crystal & space group & case & method & remark & result & experiment \\
\hline
ScZr5Rh6 & Cmmm & - & r2SCAN & - & density of states within about 0.4 eV of the Fermi level 0.860 states/eV per atom & - \\
ordered BeCu₂Si₀.₅Ge₀.₅Se₄ & No. 44 & - & r2SCAN & - & density 5.188 g/cm³; mean distance to the nearest neighbour 2.308 Å; lattice constant a 7.581 Å; lattice constant b 7.614 Å; lattice constant c 11.14 Å; mean distance from Si to its 4 nearest neighbours 2.338 Å & - \\
CoIn₈ & No. 189 & - & PET-OMat-S (machine-learned potential) & - & elastic constant C11 34.19 GPa; elastic constant C12 35.67 GPa; elastic constant C13 27.63 GPa; elastic constant C33 47.42 GPa; elastic constant C44 10.53 GPa & - \\
Na3AlAs2 & Ibam & - & HSE06 & - & lattice constant a 6.946 Å; lattice constant b 13.59 Å; lattice constant c 6.186 Å & a = 6.895, b = 13.604 Å (diffraction, on the paper's own axes) \\
MgTiF₆ & No. 163 & - & HSE12 & - & theoretical widest gap near the Fermi level 7.620 eV; theoretical gap between filled and empty levels 7.620 eV & - \\
RhPt12In3 & P4/mmm & - & OFR2 & - & density of states within about 0.4 eV of the Fermi level 0.917 states/eV per atom & - \\
Ga₄NP₂As & No. 156 & neutral native Ga interstitial, 32-atom cell, from the pure elements & r²SCAN+D3(BJ)-ATM & doubtful: a reported test of magnetic order or of stability may not show what is said of it & formation energy 1.01 eV & - \\
TiWRu₃Co₃ & No. 115 & Hf substituting for Ti, 1 in 4 & r2SCAN & - & substitution energy 0.18 eV & - \\
Hf2TaMoGe2 & Pmc21 & - & r2SCAN & - & formation energy -0.67 eV per atom & - \\
(100)-oriented TaW₅ surface & No. 12 & 19.0 Å film & HSE12s & - & work function 4.08 eV & - \\
ZrTi7N8 & Cmmm & - & HISS & - & density of states within about 0.4 eV of the Fermi level 0.322 states/eV per atom & - \\
BaPt2In & R-3m & - & AM05 & - & density of states within about 0.2 eV of the Fermi level 0.423 states/eV per atom; mean Fermi velocity 5.546 10⁵ m/s & - \\
La₄InCl₅ & No. 12 & neutral vacancy on the Cl sublattice (site 2 of 3), 30-atom cell & r2SCAN & - & density of states within about 0.4 eV of the Fermi level 0.584 states/eV per atom & - \\
BaAg2Al & - & (11-20) film, about 11 Å thick (on the ordered crystal's own axes), with Au for the outermost Ag & BLYP & - & work function 2.46 eV & - \\
ordered Hf₀.₅ZrTi₀.₅N & No. 38 & C substituting for N (next to 2 Hf, 2 Ti and 2 Zr), 1 in 8 & vdW-DF & - & density of states within about 0.4 eV of the Fermi level 0.545 states/eV per atom & - \\
VTaC2 & C2/m & - & r2SCAN & - & density of states within about 0.4 eV of the Fermi level 0.433 states/eV per atom & - \\
CaAl₂O₄ & No. 11 & K substituting for Ca, 1 in 4 & revM06 & doubtful: the run may have ended in a false, metastable or unconverged electronic or spin state & theoretical widest gap near the Fermi level 6.863 eV; net spin moment of the cell 0.500 μB; largest spin moment on one atom 0.216 μB & - \\
MnAu5In & P4/mmm & neutral In vacancy, 28-atom cell, from the pure elements & SOGGA & doubtful: it includes the strain energy of another functional's geometry & formation energy 2.04 eV & - \\
TaPtAl & No. 216 & neutral vacancy on the Al sublattice, 24-atom cell & optB86b-vdW & doubtful & net spin moment of the cell 0.181 μB; largest spin moment on one atom 0.027 μB & - \\
Ru3CuAl4 & Pmmm & neutral Al-on-Ru antisite (8-fold site), 32-atom cell, from the pure elements & optPBE-vdW & doubtful: it includes the strain energy of another functional's geometry & formation energy 1.38 eV & - \\
HfCoPtIn & No. 160 & Hg substituting for In, 1 in 8 & r2SCAN & - & substitution energy 1.04 eV & - \\
PbSe₂ & No. 140 & - & HISS+SOC & - & theoretical smallest direct gap 0.745 eV & - \\
(101̄0)-oriented UOs₂ surface & No. 194 & 4.7 Å film & PBEsol & - & density of states within about 0.2 eV of the Fermi level 2.631 states/eV per atom & - \\
Ni₆Ge₂Si & No. 189 & Pt substituting for Ni (13-fold site), 1 in 18 & PBEsol & - & lattice constant a 6.186 Å; lattice constant c 3.155 Å; mean distance from the doped site to its 13 nearest neighbours 2.715 Å; change in volume per atom 3.162 % & - \\
NbPd₁₄Zn & No. 123 & In substituting for Pd (site 1 of 5), 1 in 28 & HISS & - & density of states within about 0.4 eV of the Fermi level 0.506 states/eV per atom & - \\
Sc₂TiNi₉ & No. 123 & neutral interstitial B, 48-atom cell & HSE06 & - & density of states within about 0.4 eV of the Fermi level 0.400 states/eV per atom & - \\
CoAsO₄ & No. 12 & 2D sheet, 4 layers & LDA & - & electron effective mass 0.81 electron masses & - \\
In3NAsSb & Cm & (010) surface, 4.1 Å film & r²SCAN+SOC & doubtful: it includes the strain energy of another functional's geometry & surface energy 0.39 J/m² & - \\
Pd6Zn2B & Fm-3m & (111) surface, 9.1 Å film & WC & doubtful: it includes the strain energy of another functional's geometry & surface energy 1.64 J/m² & - \\
orthorhombic NiGe & Pnma & (110) surface, 4.3 Å film & optB86b-vdW & doubtful: it includes the strain energy of another functional's geometry & surface energy 1.55 J/m² & - \\
TaNbC2 & P-3m1 & Cl substituting for C (next to 4 Nb and 1 Ta), 1 in 16 & rev-vdW-DF2 & - & density of states within about 0.4 eV of the Fermi level 0.387 states/eV per atom & - \\
CdZn3O4 & Pmm2 & Ni substituting for Zn (site 2 of 2), 1 in 12 & HSE06 & - & theoretical gap between filled and empty levels 1.247 eV; net spin moment of the cell 2 μB; largest spin moment on one atom 1.705 μB & - \\